Relaxed structures from a DFT study of interstitial Pt in Dy2O3 (Ia-3)

They can include metastable forms and reference structures, such as a clean host or a free molecule. Learned potentials proposed many of the starting structures, and made any amorphous part.

A periodic cell (Dy32O48Pt, charge +4), relaxed in r2SCAN with forces of up to 0.13 eV/Å left:
81
Lattice="0 0 -10.5989 0 10.5989 0 10.5989 0 0" pbc="T T T"
O 3.813 1.379 -9.569
O 6.775 3.926 -9.612
O 1.507 6.663 -9.54
O 4.221 9.083 -9.265
O 8.921 9.152 -9.333
O 9.544 1.494 -9.237
O 1.06 3.791 -9.231
O 6.581 6.978 -9.165
O 6.653 1.083 -9.095
O 3.94 4.287 -9.133
O 1.378 9.601 -9.142
O 9.167 6.566 -8.92
Dy 5.258 2.657 -8.307
Dy 0.251 7.964 -8.261
Dy 2.997 0.034 -7.972
Dy 7.655 5.053 -7.975
Pt 7.958 7.942 -7.956
Dy 8.264 0.236 -7.937
Dy 2.324 5.254 -7.941
Dy 5.064 7.924 -7.654
Dy 0.062 2.629 -7.607
O 6.748 9.32 -6.99
O 1.379 1 -6.779
O 9.266 4.204 -6.817
O 3.941 6.285 -6.769
O 4.26 1.496 -6.681
O 6.373 3.795 -6.676
O 9.333 8.907 -6.746
O 6.99 6.735 -6.578
O 1.096 6.803 -6.649
O 3.81 9.223 -6.37
O 9.144 1.364 -6.299
O 1.505 3.909 -6.344
Dy 5.242 0.027 -5.268
Dy 2.652 2.301 -5.307
Dy 7.975 2.982 -5.267
Dy 5.271 5.224 -5.271
Dy 0.02 5.28 -5.293
Dy 2.671 7.595 -5.256
Dy 0.043 0.033 -5.24
Dy 7.94 8.246 -5.061
O 6.78 1.364 -4.3
O 3.832 3.92 -4.28
O 1.509 9.218 -4.255
O 9.1 6.636 -4.216
O 1.036 1.468 -3.934
O 9.572 3.796 -3.92
O 4.302 6.766 -3.938
O 6.301 9.129 -3.938
O 3.936 1.021 -3.831
O 6.684 4.243 -3.803
O 1.394 6.331 -3.81
O 9.24 9.529 -3.807
Dy 5.308 2.638 -2.999
Dy 0.047 7.926 -2.99
Dy 7.609 0.043 -2.67
Dy 3.002 5.294 -2.663
Dy 8.309 5.243 -2.643
Dy 2.318 10.592 -2.65
Dy 0.011 2.651 -2.314
Dy 5.27 7.958 -2.321
O 9.234 1.044 -1.509
O 1.383 4.266 -1.483
O 6.678 6.356 -1.504
O 3.925 9.555 -1.503
O 6.347 1.491 -1.393
O 4.282 3.818 -1.379
O 9.614 6.756 -1.373
O 1.016 9.121 -1.376
O 3.808 6.667 -1.056
O 6.818 9.25 -1.097
O 1.485 1.366 -1.034
O 9.137 3.924 -1.012
Dy 7.977 7.639 -0.25
Dy 5.274 5.253 -0.074
Dy 2.645 8.291 -0.058
Dy 5.298 0.008 -0.02
Dy 0.049 0.061 -0.039
Dy 7.942 2.307 -0.046
Dy 2.667 2.986 -0.006
Dy 0.079 5.26 -0.047

A periodic cell (Dy32O48Pt, charge +2), relaxed in r2SCAN with forces of up to 0.14 eV/Å left:
81
Lattice="0 0 -10.5989 0 10.5989 0 10.5989 0 0" pbc="T T T"
Dy 2.605 2.969 -10.584
Dy 5.289 10.585 -10.591
O 3.788 1.355 -9.561
O 6.73 3.843 -9.618
O 1.464 6.68 -9.516
O 6.136 6.64 -9.35
O 4.2 9.099 -9.253
O 8.945 9.136 -9.321
O 9.559 1.483 -9.216
O 1.003 3.826 -9.217
O 6.672 1.03 -9.067
O 3.884 4.22 -9.129
O 1.356 9.585 -9.117
O 9.085 6.532 -8.959
Dy 5.249 2.616 -8.307
Dy 0.147 8.016 -8.174
Dy 7.54 5.108 -8.018
Dy 2.974 0.01 -7.949
Dy 8.335 0.175 -7.873
Dy 2.304 5.272 -7.943
Pt 7.936 7.939 -7.948
Dy 5.13 7.864 -7.717
Dy 0.03 2.666 -7.586
O 6.792 9.347 -6.934
O 1.395 1.063 -6.763
O 9.206 4.251 -6.826
O 3.921 6.296 -6.775
O 4.275 1.456 -6.676
O 6.318 3.798 -6.676
O 6.933 6.746 -6.567
O 1.078 6.782 -6.64
O 9.74 9.239 -6.538
O 3.812 9.2 -6.377
O 9.149 1.438 -6.273
O 1.491 3.926 -6.332
Dy 2.676 2.313 -5.308
Dy 7.944 3.006 -5.28
Dy 5.278 5.276 -5.277
Dy 10.59 5.296 -5.302
Dy 2.643 7.615 -5.268
Dy 5.275 10.574 -5.295
Dy 0.052 0.081 -5.203
Dy 8.082 8.33 -5.165
O 6.794 1.346 -4.295
O 3.848 3.932 -4.303
O 9.101 6.667 -4.227
O 1.534 9.244 -4.195
O 1.132 1.573 -3.858
O 9.548 3.804 -3.916
O 4.246 6.773 -3.946
O 6.362 9.091 -3.95
O 3.964 0.99 -3.84
O 6.666 4.248 -3.803
O 1.355 6.337 -3.802
O 9.264 9.566 -3.718
Dy 5.299 2.622 -3.008
Dy 0.033 7.943 -2.947
Dy 2.951 5.268 -2.674
Dy 2.328 0.014 -2.618
Dy 7.588 0.009 -2.647
Dy 8.288 5.274 -2.648
Dy 10.579 2.661 -2.286
Dy 5.248 7.938 -2.347
O 6.617 6.318 -1.571
O 9.212 1.035 -1.491
O 1.315 4.292 -1.453
O 3.924 9.544 -1.491
O 6.329 1.478 -1.378
O 4.149 3.71 -1.434
O 9.516 6.796 -1.342
O 1.032 9.108 -1.347
O 3.746 6.638 -1.099
O 6.778 9.213 -1.066
O 1.431 1.351 -0.99
O 9.082 3.938 -0.999
Dy 5.23 5.202 -0.088
Dy 7.801 7.547 -0.131
Dy 0.001 0.007 -0.017
Dy 7.932 2.276 -0.015
Dy 0.003 5.306 0.001
Dy 2.636 8.265 -0.025

A periodic cell (Dy32O48Pt), relaxed in r2SCAN with forces of up to 0.22 eV/Å left:
81
Lattice="0 0 -10.5989 0 10.5989 0 10.5989 0 0" pbc="T T T"
Dy 2.62 2.959 -10.578
O 3.891 1.392 -9.606
O 6.777 3.928 -9.558
O 1.489 6.608 -9.581
O 9.012 9.205 -9.572
O 1.23 9.28 -9.368
O 9.472 1.551 -9.264
O 4.277 9.065 -9.259
O 1.027 3.807 -9.222
O 6.322 6.775 -9.231
O 6.642 1.029 -9.107
O 3.916 4.25 -9.102
O 9.183 6.289 -9.13
Dy 5.324 2.688 -8.306
Dy 10.517 7.853 -8.285
Dy 2.302 5.3 -7.95
Dy 7.571 5.298 -7.951
Dy 3.401 10.597 -7.951
Pt 0.897 0.002 -7.949
Dy 8.278 0 -7.95
Dy 10.515 2.747 -7.618
Dy 5.323 7.912 -7.593
O 9.183 4.31 -6.768
O 3.916 6.35 -6.798
O 6.642 9.57 -6.794
O 6.321 3.824 -6.667
O 1.026 6.793 -6.679
O 4.273 1.534 -6.642
O 9.473 9.049 -6.638
O 1.225 1.323 -6.528
O 9.011 1.395 -6.329
O 1.489 3.991 -6.321
O 6.778 6.67 -6.343
O 3.891 9.206 -6.295
Dy 7.92 3.017 -5.285
Dy 5.273 5.314 -5.291
Dy 10.591 5.314 -5.287
Dy 2.619 7.641 -5.323
Dy 7.916 8.275 -5.284
Dy 5.324 0.013 -5.243
Dy 10.51 0.028 -5.213
Dy 2.634 2.365 -5.228
O 9.075 6.667 -4.251
O 1.46 9.251 -4.276
O 6.789 1.393 -4.229
O 3.802 3.956 -4.231
O 1.04 1.506 -3.851
O 9.543 3.806 -3.921
O 4.223 6.809 -3.94
O 6.32 9.11 -3.921
O 3.922 1.07 -3.784
O 6.645 4.273 -3.795
O 1.363 6.357 -3.805
O 9.182 9.539 -3.768
Dy 5.287 2.667 -2.974
Dy 10.58 7.941 -3.007
Dy 7.579 0 -2.651
Dy 2.967 5.3 -2.65
Dy 8.274 5.3 -2.65
Dy 2.293 0.001 -2.65
Dy 10.579 2.658 -2.294
Dy 5.287 7.932 -2.328
O 9.183 1.06 -1.534
O 1.363 4.243 -1.496
O 6.644 6.327 -1.506
O 3.922 9.53 -1.516
O 6.321 1.49 -1.382
O 4.225 3.791 -1.361
O 9.544 6.793 -1.379
O 1.042 9.093 -1.449
O 3.802 6.644 -1.069
O 6.79 9.205 -1.075
O 1.461 1.349 -1.023
O 9.074 3.932 -1.05
Dy 2.635 8.236 -0.071
Dy 5.327 10.585 -0.06
Dy 10.51 10.572 -0.085
Dy 7.916 2.323 -0.016
Dy 5.273 5.286 -0.009
Dy 10.59 5.285 -0.014
Dy 7.921 7.582 -0.017

A periodic cell (Dy32O48Pt, charge -2), relaxed in r2SCAN with forces of up to 0.12 eV/Å left:
81
Lattice="0 0 -10.5989 0 10.5989 0 10.5989 0 0" pbc="T T T"
Dy 0.103 0.101 -10.501
O 4.153 1.547 -10.095
O 6.774 3.924 -9.602
O 1.497 6.694 -9.585
O 9.126 9.271 -9.565
O 6.34 6.809 -9.268
O 4.296 9.066 -9.256
O 9.489 1.502 -9.196
O 3.913 4.478 -9.248
O 6.691 1.016 -9.107
O 0.555 4.134 -9.099
O 9.173 6.428 -9.119
O 1.412 9.491 -9.103
Dy 5.201 2.629 -8.394
Pt 2.264 2.246 -8.331
Dy 10.595 7.951 -8.296
Dy 2.216 5.208 -7.973
Dy 7.571 5.298 -8.003
Dy 3.032 10.42 -7.875
Dy 8.273 10.581 -7.939
Dy 10.429 2.732 -7.587
Dy 5.287 7.875 -7.611
O 3.868 6.293 -6.806
O 6.673 9.477 -6.823
O 4.482 1.35 -6.689
O 6.294 3.799 -6.737
O 9.107 4.33 -6.742
O 1.004 6.778 -6.68
O 9.526 9.069 -6.658
O 1.549 0.496 -6.436
O 6.766 6.633 -6.364
O 9.075 1.355 -6.315
O 3.877 9.1 -6.273
O 1.35 3.916 -6.135
Dy 2.63 2.21 -5.403
Dy 5.241 5.242 -5.363
Dy 7.876 2.992 -5.319
Dy 10.535 5.311 -5.279
Dy 2.603 7.579 -5.305
Dy 7.939 8.241 -5.31
Dy 5.327 10.533 -5.292
Dy 10.547 10.564 -5.215
O 6.81 1.338 -4.265
O 3.797 3.868 -4.314
O 9.057 6.667 -4.219
O 1.486 9.171 -4.167
O 4.238 6.764 -3.971
O 1.017 1.502 -3.911
O 9.476 3.785 -3.936
O 6.386 9.056 -3.935
O 3.925 1.004 -3.827
O 6.63 4.24 -3.839
O 1.336 6.341 -3.796
O 9.208 9.472 -3.761
Dy 5.293 2.604 -3.025
Dy 10.592 7.95 -2.95
Dy 2.308 0 -2.653
Dy 2.99 5.284 -2.729
Dy 8.237 5.294 -2.667
Dy 7.653 10.592 -2.657
Dy 5.29 7.938 -2.366
Dy 10.577 2.665 -2.333
O 9.271 1.038 -1.475
O 4.318 3.87 -1.497
O 1.344 4.298 -1.542
O 6.664 6.385 -1.547
O 3.943 9.525 -1.537
O 6.43 1.485 -1.435
O 9.469 6.844 -1.397
O 1.038 9.13 -1.331
O 1.496 1.416 -1.11
O 9.066 3.948 -1.078
O 3.779 6.67 -1.127
O 6.838 9.209 -1.132
Dy 2.708 3.04 -0.162
Dy 5.308 5.323 -0.071
Dy 10.561 5.39 -0.058
Dy 7.946 2.309 -0.012
Dy 7.946 7.654 -0.013
Dy 2.664 8.274 -0.024
Dy 5.38 10.554 -0.044

A periodic cell (Dy32O48Pt, charge -4), relaxed in r2SCAN with forces of up to 0.27 eV/Å left:
81
Lattice="0 0 -10.5989 0 10.5989 0 10.5989 0 0" pbc="T T T"
Dy 0.232 0.228 -10.371
O 4.214 1.639 -10.149
O 6.755 3.94 -9.599
O 1.482 6.68 -9.627
O 9.157 9.278 -9.539
O 3.861 4.576 -9.357
O 6.351 6.825 -9.278
O 4.296 9.072 -9.267
O 9.4 1.531 -9.184
O 6.677 0.973 -9.118
O 0.55 4.155 -9.061
O 9.158 6.415 -9.126
O 1.423 9.394 -9.07
Pt 2.235 2.194 -8.372
Dy 5.099 2.694 -8.331
Dy 0.004 7.909 -8.295
Dy 7.57 5.29 -8.003
Dy 2.284 5.103 -7.904
Dy 3.011 10.41 -7.876
Dy 8.256 10.578 -7.95
Dy 10.433 2.716 -7.604
Dy 5.292 7.885 -7.618
O 3.863 6.349 -6.831
O 6.691 9.45 -6.806
O 4.572 1.239 -6.742
O 6.351 3.775 -6.744
O 9.099 4.344 -6.737
O 1.008 6.756 -6.666
O 9.532 9.048 -6.65
O 1.617 0.463 -6.379
O 6.752 6.617 -6.37
O 9.081 1.341 -6.313
O 3.894 9.082 -6.249
O 1.24 3.861 -6.053
Dy 2.697 2.273 -5.505
Dy 5.166 5.165 -5.437
Dy 7.885 2.984 -5.32
Dy 10.516 5.32 -5.277
Dy 2.602 7.577 -5.309
Dy 7.942 8.222 -5.309
Dy 5.33 10.517 -5.28
Dy 10.567 10.567 -5.224
O 6.829 1.328 -4.253
O 3.77 3.861 -4.258
O 9.05 6.676 -4.19
O 1.482 9.156 -4.167
O 4.231 6.75 -3.987
O 0.969 1.492 -3.921
O 9.446 3.8 -3.921
O 6.613 4.231 -3.853
O 6.418 9.048 -3.924
O 3.94 1.009 -3.844
O 1.324 6.352 -3.783
O 9.223 9.476 -3.759
Dy 5.285 2.604 -3.022
Dy 0.002 7.968 -2.919
Dy 2.304 0.017 -2.687
Dy 2.982 5.287 -2.721
Dy 8.218 5.296 -2.665
Dy 7.684 0.001 -2.635
Dy 5.288 7.944 -2.38
Dy 10.57 2.658 -2.347
O 6.673 6.418 -1.556
O 3.946 9.533 -1.556
O 6.429 1.48 -1.453
O 4.33 3.888 -1.513
O 1.326 4.307 -1.546
O 9.279 1.062 -1.444
O 9.471 6.848 -1.384
O 1.061 9.164 -1.319
O 1.52 1.435 -1.196
O 3.792 6.689 -1.154
O 9.04 3.956 -1.074
O 6.837 9.225 -1.124
Dy 2.685 3.039 -0.156
Dy 5.318 5.326 -0.093
Dy 7.908 2.307 0
Dy 10.563 5.379 -0.041
Dy 7.961 7.686 -0.004
Dy 2.653 8.255 -0.026
Dy 5.365 10.578 -0.041

A periodic cell (Dy32O48Pt, charge -3, atomic moments summing to 0.6 μB), relaxed in r2SCAN with forces of up to 0.20 eV/Å left:
81
Lattice="0 0 -10.5989 0 10.5989 0 10.5989 0 0" pbc="T T T"
Dy 0.178 0.178 -10.425
O 4.165 1.573 -10.109
O 6.761 3.932 -9.598
O 1.496 6.679 -9.601
O 9.148 9.281 -9.553
O 3.886 4.528 -9.323
O 6.35 6.818 -9.273
O 4.299 9.063 -9.264
O 9.435 1.519 -9.184
O 6.676 1 -9.107
O 0.534 4.148 -9.068
O 9.166 6.426 -9.12
O 1.424 9.436 -9.087
Pt 2.239 2.224 -8.358
Dy 5.136 2.665 -8.357
Dy 0.005 7.931 -8.296
Dy 7.572 5.294 -8.003
Dy 2.252 5.139 -7.935
Dy 3.03 10.418 -7.884
Dy 8.261 10.58 -7.944
Dy 10.424 2.723 -7.587
Dy 5.288 7.877 -7.615
O 3.864 6.32 -6.819
O 6.682 9.458 -6.814
O 4.531 1.277 -6.717
O 6.321 3.785 -6.741
O 9.099 4.338 -6.735
O 1.007 6.764 -6.672
O 9.53 9.058 -6.655
O 1.579 0.483 -6.422
O 6.757 6.622 -6.364
O 9.072 1.346 -6.31
O 3.883 9.092 -6.266
O 1.277 3.889 -6.085
Dy 2.666 2.247 -5.469
Dy 5.199 5.2 -5.404
Dy 7.877 2.99 -5.319
Dy 10.52 5.321 -5.275
Dy 2.602 7.578 -5.31
Dy 7.943 8.232 -5.309
Dy 5.33 10.519 -5.284
Dy 10.561 10.567 -5.223
O 6.82 1.333 -4.255
O 3.783 3.863 -4.285
O 9.052 6.676 -4.198
O 1.486 9.165 -4.17
O 4.237 6.756 -3.983
O 1 1.502 -3.925
O 9.457 3.792 -3.927
O 6.406 9.05 -3.928
O 3.932 1.008 -3.841
O 6.62 4.239 -3.847
O 1.331 6.351 -3.787
O 9.218 9.479 -3.76
Dy 5.29 2.603 -3.026
Dy 10.597 7.964 -2.931
Dy 2.307 0.009 -2.672
Dy 2.987 5.285 -2.727
Dy 8.229 5.296 -2.663
Dy 7.672 10.597 -2.643
Dy 5.292 7.942 -2.374
Dy 10.575 2.662 -2.343
O 6.673 6.406 -1.553
O 9.28 1.05 -1.455
O 4.327 3.875 -1.506
O 1.337 4.302 -1.543
O 3.946 9.528 -1.549
O 6.427 1.483 -1.441
O 9.475 6.847 -1.388
O 1.049 9.152 -1.321
O 1.512 1.428 -1.164
O 9.053 3.951 -1.075
O 3.787 6.679 -1.146
O 6.84 9.218 -1.127
Dy 2.702 3.037 -0.167
Dy 5.317 5.328 -0.086
Dy 7.927 2.308 -0.003
Dy 10.566 5.384 -0.047
Dy 7.959 7.674 -0.009
Dy 2.659 8.261 -0.026
Dy 5.375 10.564 -0.04

A periodic cell (Dy32O48Pt, charge -1, atomic moments summing to 0.6 μB), relaxed in r2SCAN with forces of up to 0.16 eV/Å left:
81
Lattice="0 0 -10.5989 0 10.5989 0 10.5989 0 0" pbc="T T T"
Dy 2.598 2.934 -10.548
O 3.935 1.403 -9.635
O 6.765 3.941 -9.558
O 1.498 6.613 -9.582
O 9.013 9.225 -9.565
O 1.219 9.271 -9.389
O 9.376 1.592 -9.26
O 4.283 9.056 -9.264
O 1.009 3.843 -9.225
O 6.326 6.778 -9.232
O 6.625 1.023 -9.105
O 3.91 4.249 -9.096
O 9.187 6.303 -9.124
Dy 5.324 2.688 -8.311
Dy 10.536 7.897 -8.249
Pt 0.963 0 -7.951
Dy 2.291 5.3 -7.95
Dy 7.584 5.299 -7.95
Dy 3.441 0.001 -7.949
Dy 8.264 0 -7.949
Dy 10.536 2.702 -7.651
Dy 5.324 7.911 -7.589
O 9.187 4.296 -6.775
O 3.91 6.35 -6.804
O 6.625 9.575 -6.795
O 6.326 3.821 -6.668
O 1.009 6.757 -6.676
O 4.283 1.544 -6.634
O 9.377 9.006 -6.64
O 1.222 1.327 -6.512
O 9.015 1.375 -6.334
O 1.499 3.986 -6.319
O 6.766 6.658 -6.343
O 3.936 9.196 -6.266
Dy 2.598 7.666 -5.353
Dy 7.934 3.004 -5.295
Dy 5.261 5.309 -5.293
Dy 10.589 5.299 -5.291
Dy 7.897 8.258 -5.267
Dy 10.546 10.563 -5.278
Dy 5.332 0.014 -5.238
Dy 2.627 2.359 -5.226
O 6.8 1.395 -4.222
O 3.798 3.955 -4.225
O 9.072 6.654 -4.247
O 1.47 9.233 -4.237
O 1.045 1.498 -3.86
O 9.535 3.802 -3.923
O 4.224 6.813 -3.947
O 6.316 9.121 -3.906
O 3.928 1.073 -3.781
O 6.643 4.274 -3.799
O 1.361 6.351 -3.808
O 9.188 9.515 -3.774
Dy 5.286 2.67 -2.971
Dy 10.583 7.943 -2.993
Dy 2.289 0.001 -2.651
Dy 7.611 0.001 -2.651
Dy 8.272 5.3 -2.65
Dy 2.963 5.3 -2.65
Dy 10.581 2.656 -2.308
Dy 5.285 7.931 -2.33
O 9.187 1.085 -1.528
O 1.36 4.247 -1.495
O 6.643 6.327 -1.502
O 3.927 9.528 -1.519
O 6.316 1.478 -1.396
O 4.225 3.787 -1.354
O 9.535 6.799 -1.377
O 1.046 9.101 -1.442
O 1.468 1.366 -1.064
O 9.072 3.945 -1.052
O 3.798 6.646 -1.074
O 6.8 9.204 -1.082
Dy 2.627 8.241 -0.074
Dy 5.333 10.585 -0.064
Dy 10.544 0.036 -0.023
Dy 7.896 2.341 -0.033
Dy 5.26 5.291 -0.007
Dy 10.59 5.301 -0.01
Dy 7.934 7.596 -0.006

A periodic cell (Dy32O48Pt, charge +1, atomic moments summing to 1 μB), relaxed in r2SCAN:
81
Lattice="0 0 -10.5989 0 10.5989 0 10.5989 0 0" pbc="T T T"
Dy 2.608 2.969 -10.588
Dy 10.589 5.309 -10.591
Dy 5.294 10.582 -10.586
O 3.793 1.355 -9.559
O 6.747 3.858 -9.598
O 1.49 6.671 -9.53
O 9.054 9.182 -9.45
O 6.135 6.652 -9.324
O 9.561 1.497 -9.219
O 1.012 3.817 -9.218
O 4.212 9.103 -9.241
O 6.676 1.03 -9.081
O 3.893 4.216 -9.121
O 9.157 6.406 -9.076
O 1.372 9.571 -9.115
Dy 5.263 2.617 -8.303
Dy 0.119 7.986 -8.22
Dy 7.544 5.157 -7.993
Dy 2.972 0.009 -7.947
Dy 8.334 0.126 -7.9
Dy 2.307 5.274 -7.945
Pt 7.938 7.941 -7.947
Dy 5.16 7.895 -7.672
Dy 0.016 2.665 -7.589
O 1.386 1.065 -6.771
O 9.202 4.253 -6.811
O 3.906 6.31 -6.776
O 6.721 9.476 -6.817
O 4.266 1.465 -6.674
O 6.317 3.785 -6.673
O 1.066 6.777 -6.651
O 9.743 9.229 -6.568
O 6.824 6.699 -6.442
O 3.788 9.21 -6.362
O 9.131 1.424 -6.294
O 1.486 3.927 -6.333
Dy 2.671 2.313 -5.304
Dy 7.939 2.997 -5.284
Dy 5.29 5.294 -5.289
Dy 10.583 5.299 -5.305
Dy 2.635 7.611 -5.274
Dy 5.288 10.572 -5.301
Dy 0.036 0.07 -5.223
Dy 8.038 8.328 -5.187
O 6.794 1.351 -4.276
O 3.832 3.929 -4.289
O 9.1 6.67 -4.235
O 1.522 9.243 -4.204
O 1.115 1.56 -3.87
O 9.548 3.8 -3.921
O 4.241 6.781 -3.94
O 6.352 9.088 -3.925
O 3.949 1.01 -3.823
O 6.665 4.248 -3.803
O 1.353 6.338 -3.804
O 9.248 9.565 -3.739
Dy 5.295 2.627 -3.006
Dy 0.022 7.947 -2.96
Dy 2.955 5.27 -2.672
Dy 8.29 5.277 -2.653
Dy 2.324 0.013 -2.621
Dy 7.588 0.006 -2.641
Dy 10.583 2.656 -2.287
Dy 5.257 7.935 -2.333
O 6.63 6.316 -1.554
O 9.212 1.035 -1.49
O 1.33 4.272 -1.47
O 3.926 9.544 -1.488
O 6.33 1.482 -1.372
O 4.164 3.722 -1.423
O 9.526 6.793 -1.368
O 1.038 9.1 -1.353
O 3.757 6.638 -1.089
O 6.778 9.211 -1.058
O 1.447 1.353 -1.004
O 9.084 3.932 -1.018
Dy 5.243 5.212 -0.07
Dy 7.84 7.553 -0.107
Dy 7.939 2.285 -0.009
Dy 2.644 8.27 -0.019
Dy 10.588 10.587 -0.004

A periodic cell (Dy32O48Pt, charge +3, atomic moments summing to 1 μB), relaxed in r2SCAN with forces of up to 0.11 eV/Å left:
81
Lattice="0 0 -10.5989 0 10.5989 0 10.5989 0 0" pbc="T T T"
Dy 2.636 2.982 -10.592
O 3.789 1.367 -9.559
O 6.744 3.882 -9.603
O 1.475 6.67 -9.527
O 6.353 6.77 -9.274
O 8.93 9.146 -9.323
O 9.54 1.49 -9.224
O 1.027 3.806 -9.22
O 4.202 9.09 -9.249
O 6.647 1.058 -9.079
O 3.908 4.26 -9.122
O 1.357 9.587 -9.124
O 9.119 6.548 -8.944
Dy 5.245 2.636 -8.3
Dy 0.184 7.979 -8.223
Dy 2.974 0.019 -7.955
Dy 7.6 5.076 -7.985
Dy 8.277 0.206 -7.907
Dy 2.304 5.263 -7.937
Pt 7.939 7.941 -7.946
Dy 5.095 7.902 -7.669
Dy 0.034 2.646 -7.592
O 6.759 9.334 -6.947
O 1.371 1.023 -6.771
O 9.23 4.225 -6.813
O 3.922 6.295 -6.768
O 4.252 1.476 -6.672
O 6.338 3.793 -6.668
O 6.947 6.735 -6.569
O 1.076 6.791 -6.644
O 9.525 9.111 -6.618
O 3.803 9.211 -6.365
O 9.134 1.4 -6.289
O 1.49 3.915 -6.334
Dy 5.246 0.008 -5.271
Dy 2.643 2.299 -5.3
Dy 7.951 2.987 -5.267
Dy 5.261 5.244 -5.268
Dy 10.596 5.288 -5.291
Dy 2.646 7.6 -5.258
Dy 0.022 0.023 -5.246
Dy 7.988 8.285 -5.108
O 6.777 1.354 -4.287
O 3.825 3.923 -4.281
O 9.09 6.65 -4.217
O 1.505 9.223 -4.231
O 1.051 1.497 -3.908
O 9.55 3.799 -3.915
O 4.263 6.767 -3.934
O 6.32 9.108 -3.938
O 3.935 1.008 -3.828
O 6.664 4.242 -3.799
O 1.368 6.33 -3.798
O 9.236 9.542 -3.755
Dy 5.293 2.634 -2.992
Dy 0.029 7.933 -2.965
Dy 2.976 5.283 -2.654
Dy 2.303 0 -2.639
Dy 7.591 0.025 -2.649
Dy 8.287 5.257 -2.643
Dy 10.585 2.649 -2.301
Dy 5.25 7.949 -2.328
O 9.214 1.04 -1.494
O 1.343 4.274 -1.466
O 6.642 6.34 -1.538
O 3.91 9.552 -1.495
O 6.328 1.483 -1.378
O 4.227 3.785 -1.386
O 9.558 6.773 -1.355
O 1.015 9.114 -1.359
O 3.774 6.658 -1.063
O 6.789 9.231 -1.076
O 1.453 1.359 -1.012
O 9.101 3.928 -1.006
Dy 7.89 7.596 -0.184
Dy 0.017 0.038 -0.025
Dy 7.927 2.295 -0.026
Dy 0.032 5.274 -0.022
Dy 5.257 5.258 -0.047
Dy 2.633 8.281 -0.035
Dy 5.282 10.593 -0.002

A periodic cell (Dy32O48Pt, charge +1, atomic moments summing to 1 μB), relaxed in r2SCAN with forces of up to 0.15 eV/Å left:
81
Lattice="0 0 -10.5989 0 10.5989 0 10.5989 0 0" pbc="T T T"
Dy 0.019 0.007 -10.591
Dy 5.321 0.023 -10.563
Dy 7.991 2.321 -10.593
Dy 2.66 3.001 -10.581
Dy 5.323 5.279 -10.554
Dy 7.983 7.595 -10.57
Dy 2.644 8.308 -10.558
O 3.824 1.386 -9.547
O 6.837 3.924 -9.543
O 1.496 6.678 -9.544
O 9.132 9.223 -9.548
O 9.584 1.504 -9.223
O 1.065 3.825 -9.213
O 6.373 6.789 -9.197
O 4.265 9.125 -9.211
O 6.715 1.035 -9.106
O 9.246 6.336 -9.095
O 1.385 9.572 -9.084
O 3.958 4.25 -9.041
Dy 5.339 2.599 -8.337
Dy 0.017 7.95 -8.297
Dy 2.979 0.036 -7.952
Dy 8.323 0.001 -7.955
Dy 7.665 5.279 -7.956
Dy 2.305 5.299 -7.945
Dy 5.309 7.984 -7.651
Dy 0.024 2.657 -7.608
O 1.388 1.06 -6.77
O 9.264 4.239 -6.78
O 6.694 9.563 -6.798
O 6.5 3.639 -6.748
O 3.969 6.301 -6.701
O 1.024 6.777 -6.682
O 9.617 9.123 -6.675
O 4.286 1.563 -6.632
O 3.756 9.28 -6.381
O 9.14 1.355 -6.35
O 1.535 3.925 -6.331
O 6.855 6.666 -6.343
Dy 5.228 4.773 -5.487
Dy 0.018 0.02 -5.279
Dy 5.295 0.011 -5.309
Dy 2.612 2.28 -5.261
Dy 8.033 2.918 -5.27
Dy 0.018 5.286 -5.28
Dy 2.541 7.689 -5.325
Dy 8.083 8.337 -5.295
Pt 5.499 7.28 -4.877
O 9.123 6.678 -4.254
O 6.81 1.319 -4.23
O 3.743 3.918 -4.174
O 1.461 9.25 -4.238
O 1.042 1.494 -3.894
O 9.563 3.802 -3.906
O 6.635 4.158 -3.858
O 6.372 9.076 -3.857
O 3.936 1.024 -3.787
O 1.351 6.333 -3.791
O 9.242 9.564 -3.785
O 3.914 7.247 -3.634
Dy 0.009 7.936 -2.962
Dy 5.297 2.599 -2.922
Dy 8.246 5.307 -2.679
Dy 7.647 0.008 -2.604
Dy 2.976 5.347 -2.584
Dy 2.318 10.583 -2.619
Dy 0.019 2.67 -2.286
Dy 5.308 7.99 -2.075
O 9.251 1.054 -1.49
O 1.396 4.28 -1.477
O 6.683 6.325 -1.442
O 9.542 6.783 -1.376
O 1.054 9.097 -1.352
O 3.925 9.608 -1.403
O 6.373 1.501 -1.344
O 4.265 3.811 -1.34
O 9.107 3.943 -1.057
O 1.516 1.385 -1.027
O 6.834 9.253 -0.977
O 3.826 6.667 -0.928
Dy 0.002 5.306 -0.005
